DFT results

formula & symmetry & system & expt. & theory & result \\
\hline
CaGeCl4 & P2/c & - & - & vdW-DF-cx & net magnetization 0.00 μB per atom \\
AlGaPSe & R$\bar{3}$m & - & - & optB86b-vdW & crystallographic density D$_x$ 3.77 g/cm3 \\
HfO2: the (−111) surface of monoclinic HfO2 with 1 C, 2 F and 3 H added, structure 9307b4 & - & - & - & r2SCAN & net change in energy since the start -1.79 eV \\
OsRe$_4$TiN$_2$ & P$\bar{3}$m1 & compare: mixture & - & PBEsol against the same mixture & formation energy with respect to competing phases (PBEsol) 63 meV/atom \\
CdNa$_2$Cl$_4$ & Pbam & - & - & r2SCAN & E$_f$ -1.79 eV atom⁻¹ \\
LaCaGe$_3$(0 1 0) surface & Cmcm & - & - & r2SCAN & vacuum work function 2.25 eV \\
Ca$_3$Si$_2$P$_2$N$_8$ & P$\bar{4}$ & - & - & PBEsol, at the ground state's structure & Ce(III) 5d level depth below E$_C$ (est.) 1.35 eV \\
BiBO$_3$ & Pnma & - & BiBO3 (P21/c): volume = 13.07 Å³/atom (diffraction) & r2SCAN & cell volume per atom 12.4 Å^3/atom \\